First-principles data

Experiment gives BaCd2As2 (P-3m1) a band gap of 0.73 eV (powder, photoluminescence). Calculations on CaAl2Si2-type BaCd2As2 with revPBE yield a calculated bandgap energy of 0.16 eV. With LDA, we obtain for MgCdSSe [R3m] (+1.2% uniaxial strain along [0001]) a calculated bandgap energy of 1.42 eV. With HSE06@PBE, we obtain for LuAl3O6 [R-3] a calculated bandgap energy of 6.69 eV. As measured, SnO2 (Pbcn) has a band gap of 3.74 eV (film, optical transmission). With HSE03, we obtain for scrutinyite-type tin(IV) oxide a calculated bandgap energy of 2.83 eV. Measurements on unstrained FeSi (B20, P213) find a band gap of 0.05 eV (at low temperature, approximate). Calculations on epsilon-iron monosilicide [P2_13, #198] (-1% biaxial strain in the (111) plane) with r2SCANh (remark: doubtful: the step to a band edge, which was taken from another method's bands, may not hold here) yield a calculated bandgap energy of 0.99 eV. Calculations on scandium monosulphide (ScS) [Fm-3m, #225] (on the lattice of LaS) with r²SCAN yield a calculated bandgap energy of 0.00 eV. As measured, unstrained BaZr0.5Sn0.5O3 (alloy, Pm-3m) has a band gap of 4.2 eV (UV-vis diffuse reflectance at room temperature). Calculations on Ba2ZrSnO6 [P4/mmm, #123] (+1.2% biaxial strain in the (110) plane) with GGA-PBEsol yield a calculated bandgap energy of 3.15 eV. With vdW-DF-cx, we obtain for Ba5P4 [Pnma, #62] (+1.6% uniaxial strain along [001], other dimensions held) a calculated bandgap energy of 0.96 eV. In experiments on GaAs (phase not stated), the band gap is 1.5 eV (p-type, from I-V curves on (110) surface, scanning tunneling spectroscopy). With AM05, we obtain for wurtzite gallium monoarsenide [P6_3mc, #186] a calculated bandgap energy of 0.16 eV. Calculations on VCoSi [F-43m, #216] with WC yield a calculated bandgap energy of 0.55 eV. With GGA-PBEsol, we obtain for In8Sb7As [R3] a calculated bandgap energy of 0.00 eV. With MS2, we obtain for Hf2ZrNiSi4 [Pm, #6] (+2% uniaxial strain along [010], other dimensions held) a calculated bandgap energy of 0.00 eV. Calculations on AgSbSeTe [P3m1, #156] with PBE0 (remark: doubtful: the step to a band edge, which was taken from another method's bands, may not hold here) yield a calculated bandgap energy of 1.07 eV. Calculations on Cd2ZnTe3 [Imm2] with GGA-PBE yield a calculated bandgap energy of 0.87 eV. Calculations on Y2Ru2GeSi [Pmn2_1, #31] with LAK yield a calculated bandgap energy of 0.00 eV. Calculations on BiAlO3 [P63/mmc] (on the lattice of LuAlO3) with PBE+D3(BJ) yield a calculated bandgap energy of 1.31 eV.